First-principles data

We ran r²SCAN on Cs2NaFe3O6 [P21] and found that its formation enthalpy is -1.8 eV/atom.
When VMo3H4 [P63/mmc] is calculated with r²SCAN, the volume per atom is 8 Å³ per atom.
When CoMo3N4 [P-3m1] is calculated with PBE, the theoretical band gap is 0.0 eV.
When FeSi (B20, P213) is measured, the bulk modulus is 160 GPa (powder, neutron diffraction). We ran r²SCAN on ε-FeSi [P213] (no spin) and found that its compression modulus is 244 GPa.
When RbCuCoF$_{7}$ [Pm, #6] is calculated with r2SCAN+U, the formation enthalpy is -2.2 eV/atom.
We ran r²SCAN on Cr$_{2}$P [P-62m, #189] and found that its magnetic moment per atom is 0.3 μB/atom.
When LaBiS3 [Pnma] is calculated with HSE06+D3, the theoretical band gap is 2.1 eV.
When WMoSi4 [Cccm] is calculated with r²SCAN, the formation enthalpy is -0.3 eV/atom.
We ran r²SCAN on ScMnSi [P-62m, #189] and found that its shear modulus μ is 75 GPa and its Young modulus is 178 GPa.
We ran r²SCAN on TaV$_{2}$ Laves phase(111) [Fd-3m, #227] and found that its γ$_{surf}$ is 2.9 J/m².
When VFe$_{2}$Co [Fm-3m, #225] is calculated with PBE, the formation enthalpy is -0.1 eV/atom.
When A15 Nb$_{3}$Al is calculated with PBE, the magnetic moment per atom is 0.0 μB/atom.
When Mg$_{2}$H$_{3}$(BH$_{4}$) [R-3m, #166] is calculated with r²SCAN, the magnetic moment per atom is 0.0 μB/atom.
We ran HSEsol on KAuCl3 [I4/mmm, #139] and found that its formation enthalpy is -1.1 eV/atom.
When RuIr2B2 [P63/mmc] is calculated with r²SCAN, the formation enthalpy is -0.2 eV/atom.
We ran r2SCAN+rVV10 on RbS [Cmce, #64] and found that its formation enthalpy is -1.1 eV/atom.